DFT (r2SCAN) predicts that V₃Ga₂N (P4₁32) has a V/N of 11.8 Å3/atom.

r²SCAN+U gives Sr₂NiRhO₆ (I4/m) a V/N of 12.0 Å3/atom.

r²SCAN+U predicts that BeMn₂F₆ (Pnma) has a V/N of 11.1 Å3/atom.

r²SCAN+rVV10 gives CuMgAlTe3 (P2221) a V/N of 29.0 Å3/atom.

r²SCAN+rVV10 predicts that Cu₂PSe₄F (C2) has a V/N of 23.2 Å3/atom.

DFT (r2SCAN) gives SrZnSn₅ (Pbam) a V/N of 30.8 Å3/atom.

r²SCAN+U+rVV10 predicts that Co2ClF3 (C2/m) has a V/N of 14.9 Å3/atom.

DFT (r2SCAN) gives SrCuIn₅ (Amm2) (no spin) a V/N of 25.6 Å3/atom.

r²SCAN+rVV10 gives BiP₂O₆F (P2₁/c) a V/N of 13.6 Å3/atom.

DFT (r2SCAN) predicts that LiBe₂AlO₄ (R3m) has a V/N of 7.4 Å3/atom.

r²SCAN+rVV10 gives Al₂MoSe₄ (P1) a V/N of 23.4 Å3/atom.

r²SCAN+U predicts that TiRu3O6 (P1) has a V/N of 10.4 Å3/atom.

DFT (r2SCAN) predicts that MgMnGe (P4/nmm) has a V/N of 17.5 Å3/atom. When it is measured, the volume is 17.14 Å³/atom (diffraction).

DFT (r2SCAN) gives YCu₅O₄ (P2/c) a V/N of 13.2 Å3/atom.

DFT (r2SCAN) gives LaCuZrN2 (P21/m) a V/N of 14.4 Å3/atom.

DFT (r2SCAN) gives Fe9Sn (C2/m) a V/N of 12.6 Å3/atom.

DFT (r2SCAN) gives Ta2Zn4N (P3m1) a V/N of 14.0 Å3/atom.

r²SCAN+rVV10 gives BiRh3S6 (P2/c) a V/N of 18.3 Å3/atom.

r²SCAN+U predicts that Cs₂TiO₃ (Cmcm) has a V/N of 23.5 Å3/atom.

DFT (r2SCAN) predicts that SrZnS₂ (Pca2₁) has a V/N of 23.9 Å3/atom.

DFT (r2SCAN) gives ordered NiGa₀.₅Al₁.₅O₄ (C222₁) a V/N of 9.4 Å3/atom.

DFT (r2SCAN) predicts that CuWO3 (P-4) (no spin) has a V/N of 14.0 Å3/atom.

r²SCAN+U predicts that Ba4Mo2ReO12 (R-3m) has a V/N of 14.4 Å3/atom.

hybrid DFT (HSE06) gives Bi2Pa2NpHfO12 (C2/m) a V/N of 13.0 Å3/atom.